| Crystal | Space group | Functional | Volume [Å³/atom] | measured |
|---|---|---|---|---|
| Co3PtSi4 | R3 | GGA-PBE | 11.8 | - |
| orthorhombic Pb2CdAs2 | Cmc21 | GGA-PBE | 28.6 | - |
| Al3PN2 | Cmc21 | GGA-PBE | 13.3 | - |
| AlIn3Ga2As6 | P1 | r²SCAN | 25.5 | - |
| orthorhombic Ta2O5 | Cmmm | MACE-MPA-0+D3(BJ) (machine-learned potential) | 14.1 | Ta2O5 (Pmmm): volume = 12.73 Å³/atom (diffraction) |
| WGeSi | Cmcm | PET-OMat-S (machine-learned potential) | 14.5 | - |
| monoclinic ScGaO3 | C2/m | SevenNet-0 (machine-learned potential) | 12.2 | - |
| cubic Pb4Se3S | Pm-3m | rVV10+SOC | 29.5 | - |